Calculations on body-centered cubic elemental phosphorus with vdW-DF3-opt2 yield an atomic volume of 14.4 Å^3/atom. Experiment gives P (Cmce) a volume of 19.03 Å³/atom (293 K, diffraction). With rVV10, we obtain for MoSnS₂Se₂ (#12) a bulk modulus B0 of 41 GPa.